DFT results

Compound, Symmetry, Case, experiment, Functional, Remark, Result
AlNbF8, "Amm2, No. 38", -, -, rev-vdW-DF2, doubtful: two programs disagree under rev-vdW-DF2, volume per atom 13.6 Å³ per atom
Sn3SeTe2, "P-3m1, No. 164", +1% [0001] uniaxial strain, -, WC, -, volume per atom 29.4 Å³ per atom
SiSSe, P21/c, -2% uniaxial strain along [001], -, rev-vdW-DF2, -, volume per atom 24.6 Å³ per atom
LaYAl2O6, "P4/mmm, No. 123", -, -, SCAN, -, effective mass of electrons 0.51 m_0
NiAg2Cu2Al5, "Cm, No. 8", -, -, DFT-PBEsol, -, electronic DOS in a window of about ±0.2 eV centered on the Fermi energy 0.239 states/eV per atom
MgTe, "I4/m, No. 87", -, -, DFT-r2SCAN, -, arithmetic mean of the Voigt and Reuss shear moduli 8.89 GPa; isotropic Young's modulus in the Voigt–Reuss–Hill (VRH) scheme 24.56 GPa; elastic modulus C11 51.87 GPa; elastic modulus C12 26.73 GPa; elastic modulus C13 16.14 GPa
Sc3Sn, Pm-3m, -, -, DFT-PBEsol, -, electronic DOS in a window of about ±0.2 eV centered on the Fermi energy 1.989 states/eV per atom; average band velocity magnitude at EF 1.777 10⁵ m/s
BiTaS4, "C2/m, No. 12", -, -, r2SCAN+D3(BJ), -, formation enthalpy -0.80 eV/atom
L21 TaCo2Al, -, -, ordered moment = 0.75 μB (for Co), DFT (LDA), -, electronic DOS in a window of about ±0.2 eV centered on the Fermi energy 0.891 states/eV per atom; average band velocity magnitude at EF 2.308 10⁵ m/s; spin polarization ratio near the Fermi energy -6.12 %; highest spin magnetic moment among all atomic sites 0.643 μ_B
ScAl4N5, "Immm, No. 71", "-3.6% (001) biaxial strain, out-of-plane dimension fixed", -, LAK, -, effective mass of electrons 0.52 m_0
La3YIn4, P4/mmm, "+4.5% uniaxial strain along [100], other dimensions held", -, DFT-r2SCAN, -, calculated energy band gap 0.00 eV
TiSeHBr, "R3m, No. 160", in the unit cell of HfSeHBr, -, PBEsol+DMFT, -, long-time d-shell moment in the paramagnet (maximum over sites) 0.063 μ_B; max. instantaneous d moment 1.508 μ_B
Ag3TlZrS4, "P-43m, No. 215", in the unit cell of Ag3TlTiS4, -, DFT-HSE06, -, calculated energy band gap 2.93 eV
CrAs2Se6, "R3, No. 146", -, -, DFT (LDA), "doubtful: the run may have ended in a false, metastable or unconverged electronic or spin state", electronic DOS in a window of about ±0.2 eV centered on the Fermi energy 1.091 states/eV per atom; highest spin magnetic moment among all atomic sites 0.000 μ_B
Nb2WHfO8, "Cmmm, No. 65", -, -, optB86b-vdW, -, electronic DOS in a window of about ±0.4 eV centered on the Fermi energy 0.490 states/eV per atom
Al2SiO5, Pnnm, +5.4% shear strain between [100] and [001], "unstrained Al2SiO5 (andalusite, Pnnm): band gap = 9.2 eV (300 K, normal-incidence specular reflectance)", r2SCAN0, -, calculated energy band gap 7.90 eV
Hf2WRu3Si3, "Amm2, No. 38", -, -, OFR2, -, electronic DOS in a window of about ±0.2 eV centered on the Fermi energy 0.570 states/eV per atom
VOCl, -, "sheet, +1.2% biaxial strain in its plane", -, DFT-r2SCAN, -, net magnetic moment μ 0.67 μB per atom
MgCu2HfTe4, "I-42m, No. 121", -, -, WC, -, bulk modulus B0 54 GPa
cubic Mn3Ga, "Fm-3m, No. 225", -, "Mn3Ga (D0_22, I4/mmm): ordered moment = 3.29 μB (for Mn, 2b site, total magnitude, tilted 21 deg from c-axis, neutron diffraction), magnetic anisotropy constant = 1 MJ/m³ (298 K)", DFT-PBEsol, -, "electronic DOS in a window of about ±0.2 eV centered on the Fermi energy 1.111 states/eV per atom; average band velocity magnitude at EF 1.515 10⁵ m/s; highest spin magnetic moment among all atomic sites 2.593 μ_B; spin-orbit-induced magnetic anisotropy energy (positive for an easy axis) 0.000 meV/atom; MCA energy density (+ easy axis, − easy plane) 0.000 MJ/m³; orbital magnetic moment μL of the most magnetic species 0.024 μ_B"
Ga5Al3As8, R3m, R3m order with 25% unlike pairs, -, DFT-PBEsol, -, formation enthalpy -0.36 eV/atom
InGaF6, "R-3, No. 148", -, -, r2SCAN+D3(BJ), -, effective mass of electrons 0.50 m_0
Ti3Sn, "Cmcm, No. 63", "(001) biaxial strain, ε = -1.5%", -, vdW-DF-cx, -, calculated energy band gap 0.00 eV
SrMg2Sb2O8, "R-3, No. 148", "(0001) biaxial strain, ε = +2.25%", -, r2SCAN0, -, calculated energy band gap 4.63 eV
IrGa, "R-3m, No. 166", -, IrGa (Pm-3m): volume = 13.55 Å³/atom (diffraction), DFT-r2SCAN, -, volume per atom 14.4 Å³ per atom
PdAuSn2, "P-3m1, No. 164", P = 2 GPa, -, DFT-PBEsol, -, volume per atom 20.5 Å³ per atom
ZrNbSe3Te, Pm, +1.5% biaxial strain in the (001) plane, -, rVV10, -, calculated energy band gap 0.00 eV
InMgTiCl6, P312, -, -, SevenNet-l3i5 (machine-learned potential), -, lowest optical phonon frequency at Γ (imaginary shown as negative) 35.89 cm⁻¹
gupeiite (Fe3Si), -, +2.4% [001] uniaxial strain, unstrained Fe3Si (Fm-3m): net moment = 1.2 μB/atom (roughly), DFT-HSE06, -, net magnetic moment μ 1.99 μB per atom
ScB4N5, "I-4, No. 82", -, -, SevenNet-l3i5 (machine-learned potential), without LO-TO splitting, highest phonon wavenumber at q = 0 (without LO–TO splitting) 947 cm⁻¹
WPt2Co, "Cmcm, No. 63", -, -, MS1, -, net magnetic moment μ 0.34 μB per atom
Zr6AlCrO2, "Amm2, No. 38", P = 2 GPa, -, DFT-HSE06, -, calculated energy band gap 0.00 eV